Computed values

crystal; space group; case; method; remark; result; experiment
AlAs₃Ga₆P₄; Imm2, no. 44; Zn at the Ga position (Zn_Ga) (site 6 of 6), site fraction 1/12; N12; -; "computed largest Eg near the Fermi energy 1.349 eV; computed electronic gap between occupied and empty levels 0.000 eV"; -
(100) NiPd₂ surface; C2/m, no. 12; 9.8 Å slab; TASK; -; magnetic moment per atom 0.51 μB per atom; -
LaN2; Fm-3m; (110) surface, 4.1 Å film; PET-OMAD-S (machine-learned potential); -; surface energy per unit area -2.18 J/m²; -
Pd12AgSn3; P4/mmm; Cd substituting for Sn (site 1 of 2), 1 in 6; r2SCAN meta-GGA; -; energy of substitution 0.77 eV; -
BiKS₂; P3̄m1, no. 164; neutral Bi vacancy (V_Bi), 36-atom supercell; LAK; -; "computed largest Eg near the Fermi energy 1.885 eV; computed electronic gap between occupied and empty levels 0.000 eV"; undoped BiKS2 (R-3m): band gap 1.55 eV (powder, diffuse reflectance)
C₂GeInSc₄; P6̄m2, no. 187; neutral C vacancy (V_C), 32-atom supercell, referenced to the pure elements; HSE06 hybrid DFT; doubtful: it includes the strain energy of another functional's geometry; ΔEf 1.57 eV; -
MgPd4Zn3; P4/mmm; -; HSE06 hybrid DFT; -; "single-crystal elastic constant C33 161.5 GPa; single-crystal elastic constant C44 79.53 GPa; Poisson's ratio (Hill) 0.309"; -
C₂NbV₂; R3̄m, no. 166; -; SevenNet-0 (machine-learned potential); -; mean atomic volume 11.3 Å³/atom; -
(010) Ta₅Ti surface; P2₁/m, no. 11; 9.2 Å slab; r2SCAN meta-GGA; -; density of states within about 0.2 eV of the Fermi energy 1.409 states/eV per atom; -
(112̄0) AgCo₃Ni₂ surface; P6̄m2, no. 187; 3.8 Å slab; DFT (PBEsol); -; surface energy per unit area 2.26 J/m²; -
cubic MgO₂; -; Sb at the Mg position (Sb_Mg), site fraction 1/16; OFR2; -; "total spin magnetic moment of the cell 0.998 Bohr magnetons; largest local magnetic moment (spin contribution) 0.068 Bohr magnetons"; -
WRu6Al5; Cmmm; (010) surface, 19.0 Å film; DFT (PBEsol); -; density of states within about 0.2 eV of the Fermi energy 0.618 states/eV per atom; -
ordered Ba₀.₂₅Sr₀.₇₅Si₂; P3̄m1, no. 164; -; DFT-LDA; -; formation energy per atom -0.49 eV per atom; -
Zr2PdAl; -; (110) film, about 11 Å thick; HISS; -; E_vac − EF 3.90 eV; -
(101̄0) Ge₂Ni₃SiTi₃ surface; P6̄2m, no. 189; 5.3 Å slab; HSE06 hybrid DFT; -; computed band gap 0.00 eV; -
AgCu2I4; C2; -; GFN1-xTB (tight binding); -; mean atomic volume 32.8 Å³/atom; -
(101) AsCuFSr surface; P4/nmm, no. 129; 11.0 Å slab; MS1; doubtful: it includes the strain energy of another functional's geometry; surface energy per unit area 0.67 J/m²; -
(110) NTiW surface; I4₁md, no. 109; 6.0 Å slab; v2-sregTM; -; E_vac − EF 3.74 eV; -
Al₃V₂; P4/m, no. 83; -; SevenNet-l3i5 (machine-learned potential); -; bulk modulus K 130 GPa; -
PbTe; -; (112̄0) thin film, approximately 11 Å thick; DFT (PBEsol); -; computed band gap 0.00 eV; -
Ba₈CuPd₃; R3̄m, no. 166; Li at the Pd position (Li_Pd), site fraction 1/6; HSE06 hybrid DFT; -; energy of substitution 2.18 eV; -
InS₃Si; P3̄1m, no. 162; -; HSE06+D3; -; "single-crystal elastic constant C44 3.29 GPa; Poisson's ratio (Hill) 0.268"; -
FePt₈; I4/mmm, no. 139; -; MACE-MPA-0 (machine-learned potential); -; "polycrystalline shear modulus in the Voigt-Reuss-Hill approximation 73.37 GPa; Hill-averaged Young's modulus 200.7 GPa; single-crystal elastic constant C11 361.1 GPa; single-crystal elastic constant C12 180.5 GPa; single-crystal elastic constant C13 220.3 GPa; single-crystal elastic constant C33 314.8 GPa"; -
HfPd4Zn5; P4/mmm; (110) surface, 8.7 Å film; DFT (PBEsol); -; E_vac − EF 4.62 eV; -